When GeCu₂O₄ (I4̄2m, tetragonal) is calculated with PBE, the formation energy is -0.87 eV/atom. We ran MACE-MPA-0 (machine-learned potential) on BaCP₂ (R3̄m, rhombohedral) and found that its formation energy is -0.03 eV/atom. We ran PBE on Si3Ge3N8 (C2) (remark: doubtful: it includes the strain energy of another functional's geometry) and found that its formation energy is -0.41 eV/atom. When a sheet of Sn3S4Se2 (Cm) (1 layer) is calculated with PBE+D3(BJ), the formation energy is -0.38 eV/atom. When a sheet of Ga2SeS (C2/m) (1 layer) is calculated with PBE+D3(BJ), the formation energy is -0.59 eV/atom. When NbTaC₂ (P6̄m2, hexagonal) is calculated with PBEsol, the formation energy is -0.44 eV/atom. When TaHfBa₂O₆ (P4/mmm, tetragonal) is calculated with MACE-MPA-0 (machine-learned potential), the formation energy is -3.25 eV/atom. When InIrCo₃Fe₃ (Pmmm, orthorhombic) is calculated with PBEsol, the formation energy is 0.06 eV/atom. We ran PBE+D3(BJ) on a two-dimensional crystal of BiSb₅Te₉ (Cm, monoclinic) (1 layer) and found that its formation energy is -0.05 eV/atom. When In₂Sc₃N₅ (C2/m, monoclinic) is calculated with MACE-MPA-0 (machine-learned potential), the formation energy is -1.05 eV/atom. When Mn₂TiZrSr₄O₁₂ (I4/mmm, tetragonal) is calculated with PBEsol (remark: not the ground state; doubtful: it includes the strain energy of another functional's geometry), the formation energy is -3.03 eV/atom. When In₂PSb (P3m1, trigonal) is calculated with r2SCAN, the formation energy is -0.24 eV/atom. We ran PBE+D3(BJ) on SnMo₃Te₈ (Pm, monoclinic) and found that its formation energy is -0.13 eV/atom. When InCuSTe (I2₁2₁2₁, orthorhombic) is calculated with PET-OMat-S+D3(BJ) (machine-learned potential), the formation energy is -0.33 eV/atom. When Zr₅HfCN₅ (Cm, monoclinic) is calculated with PBEsol, the formation energy is -1.83 eV/atom. When AlAs is calculated with PBEsol (remark: doubtful: it includes the strain energy of another functional's geometry), the formation energy is -0.43 eV/atom. Experiment gives it a formation enthalpy of -116.3 kJ/mol, or -0.6027 eV/atom (298.15 K). When SnGeSi₂O₈ (Pmmm, orthorhombic) is calculated with SevenNet-0 (machine-learned potential), the formation energy is -2.00 eV/atom. We ran SevenNet-l3i5 (machine-learned potential) on TiHfO₄ (P2₁, monoclinic) and found that its formation energy is -3.25 eV/atom. In experiments on TiHfO4 (orthorhombic alpha-PbO2 type, disordered, Pbcn), the formation enthalpy is -2034 kJ/mol (powder, 298 K, oxide-melt solution calorimetry with tabulated oxide enthalpies). When Sr2HfTiO6 (P4/mmm) is calculated with LDA (remark: doubtful: it includes the strain energy of another functional's geometry), the formation energy is -3.59 eV/atom. When MgZn4O5 (R3m) is calculated with r2SCAN, the formation energy is -1.87 eV/atom. We ran r²SCAN+rVV10 on a two-dimensional crystal of Ga₃SeS₂ (C2/m, monoclinic) (1 layer) and found that its formation energy is -0.73 eV/atom. We ran optB88-vdW on a two-dimensional crystal of NbScSe₂Te₂ (Pmn2₁, orthorhombic) (1 layer) and found that its formation energy is -0.82 eV/atom. When TiSiO₄ (Cmmm, orthorhombic) is calculated with PBEsol (remark: doubtful: it includes the strain energy of another functional's geometry), the formation energy is -2.96 eV/atom. We ran r2SCAN on ScSi₂NbTe₈ (Cm, monoclinic) (remark: doubtful: it includes the strain energy of another functional's geometry) and found that its formation energy is -0.40 eV/atom.